DFT results

According to HSE06+D3, C6H11Cl3O2 (P21/c, #14) (under an applied pressure of 2 GPa) has a volume of 9 Å³/atom. Experiment gives C6H11Cl3O2 (P21/c) at ambient pressure a volume of 11.18 Å³/atom (203 K, diffraction). According to DFT-r2SCAN, Cu7Sb (Fm-3m, #225) has a volume of 13 Å³/atom. At the DFT (LDA) level, Ba2Zn7Al (P-4m2, #115) shows a volume of 20 Å³/atom. At the PET-OMat-S (machine-learned potential) level, Sc4RhCu2Al (R-3m) shows a volume of 18 Å³/atom. At the PET-OMat-S (machine-learned potential) level, FeRhNi4 (Amm2) (-1% biaxial strain in the (001) plane) shows a volume of 11 Å³/atom. According to DFT-PBEsol, MoV3O8 (P2/m, #10) has a volume of 10 Å³/atom. According to DFT-PBEsol, CoAu7 (Fm-3m) (remark: not the ground state) has a volume of 16 Å³/atom. According to AM05, MgCdTe2 (P-4m2, #115) has a volume of 34 Å³/atom. According to EAM (force field), PtAuAg10 (Cm) (+1.6% uniaxial strain along [010]) has a volume of 17 Å³/atom. According to rVV10, Ge2H4O2SSe (Pc, #7) (under an applied pressure of 1 GPa) has a volume of 14 Å³/atom. At the DFT (LDA) level, scheelite-type NaO4I (I41/a, #88) (biaxial ε∥ = +1%, (001) plane) shows a volume of 13 Å³/atom. Measurements on unstrained NaO4I (I41/a) find a volume of 14.18 Å³/atom (diffraction). At the OFR2 level, Ga3NSb2 (P3m1, #156) shows a volume of 23 Å³/atom.